{"formula": "CsLiBi2Se4", "sg": "Cmcm", "xc": "r2SCAN+rVV10", "atomic volume [Å^3/atom]": 29.2}
{"formula": "RbV2SbO8", "sg": "Pnma", "xc": "r²SCAN", "atomic volume [Å^3/atom]": 15.1}
{"formula": "Ca3SbN", "sg": "Pm-3m", "xc": "r²SCAN", "atomic volume [Å^3/atom]": 22.8, "experimental value": "volume = 22.87 Å³/atom (diffraction)"}
{"formula": "CaZn2TeO6", "sg": "R3", "xc": "r²SCAN", "atomic volume [Å^3/atom]": 11.8}
{"formula": "CaGeI4", "sg": "C2/m", "xc": "r2SCAN+rVV10", "atomic volume [Å^3/atom]": 37.9}
{"formula": "BaLaCuO3", "sg": "Cmcm", "xc": "r²SCAN", "atomic volume [Å^3/atom]": 19.0}
{"formula": "KGaBr6", "sg": "P1", "xc": "r2SCAN+rVV10", "atomic volume [Å^3/atom]": 33.5}
{"formula": "Sc2FeCuC", "sg": "P4/mmm", "xc": "r²SCAN", "atomic volume [Å^3/atom]": 15.0}
{"formula": "Sc2ZrAl5", "sg": "I4/mmm", "xc": "r²SCAN", "atomic volume [Å^3/atom]": 18.1}
{"formula": "Zr5Sn3Ge", "sg": "P6_3/mcm", "xc": "r²SCAN", "atomic volume [Å^3/atom]": 21.5}
{"formula": "Sr2MgCu4Si3", "sg": "P-4m2", "xc": "r²SCAN", "atomic volume [Å^3/atom]": 18.0}
{"formula": "Y2AgGa", "sg": "Amm2", "xc": "r²SCAN", "atomic volume [Å^3/atom]": 24.2}